Calculated properties

GGA-PBEsol run on Ru-Rh-Co compound RuRhCo in No. 25 finished: mean atomic volume = 12.5 Å³ per atom
r2SCAN+D3(BJ) run on Sb4S3Se2Te in No. 156, +1.5% uniaxial strain along [1-100] finished: mean atomic volume = 26.9 Å³ per atom
r²SCAN run on AsRhF6 in No. 148 finished: mean atomic volume = 13.0 Å³ per atom
r²SCAN run on barium gold hafnium selenide (BaAu2HfSe4) in No. 23 finished: mean atomic volume = 29.2 Å³ per atom
HSE06 run on cesium manganese chloride (Cs3MnCl5) in No. 140 finished: mean atomic volume = 36.7 Å³ per atom
PET-OMat-S (machine-learned potential) run on Pt-Ni-Ag-Al compound Pt2Ni3AgAl6 in No. 38 finished: mean atomic volume = 13.6 Å³ per atom
EAM (force field) run on Mo16AgAu in C2/m, -0.8% uniaxial strain along [100] finished: mean atomic volume = 15.8 Å³ per atom
GGA-PBEsol run on triclinic Ag2Mo2O7, -2% biaxial strain in the (100) plane finished: mean atomic volume = 13.1 Å³ per atom [experiment: unstrained Ag2Mo2O7 (P-1): volume = 13.37 Å³/atom (diffraction)]
LDA run on wurtzite ZnPo, +1% biaxial strain in the (0001) plane finished: mean atomic volume = 30.6 Å³ per atom [experiment: unstrained ZnPo (F-43m): volume = 31.39 Å³/atom (diffraction)]
GGA-PBEsol run on ordered Hf0.5Ti0.5Cr2 in No. 51, -3% uniaxial strain along [100] finished: mean atomic volume = 13.5 Å³ per atom
HSE06 run on CsGaTe2 in Ama2 (remark: doubtful: two programs disagree under PBEsol) finished: mean atomic volume = 48.4 Å³ per atom [experiment: CsGaTe2 (C2/c): volume = 38.40 Å³/atom (diffraction)]
HISS run on Co-Pt-Al compound Co2PtAl3 in No. 65 finished: mean atomic volume = 12.1 Å³ per atom
r²SCAN run on Cu-In-Bi compound Cu2InBi in No. 25 finished: mean atomic volume = 20.1 Å³ per atom
r²SCAN run on calcium vanadium oxide (Ca3V2O8) in No. 12 finished: mean atomic volume = 13.0 Å³ per atom
PET-OMat-S (machine-learned potential) run on indium yttrium aluminum nitride (InYAl2N4) in No. 156, -1.5% biaxial strain in the (0001) plane finished: mean atomic volume = 13.5 Å³ per atom
MACE-MPA-0 (machine-learned potential) run on lutetium tin oxide (LuSnO) in No. 129 finished: mean atomic volume = 19.2 Å³ per atom